Calculated properties

formula  symmetry  system  theory  calculated lowest direct band-gap energy E_dir [eV]  experiment
BaMgF4  Cmc21  -  HSE12  9.820  optical gap 9.5 eV (absorption onset from transmission and excitation spectra)
Mg5SSe4  Immm  (010) surface, 5.4 Å film  HLE17  3.237  -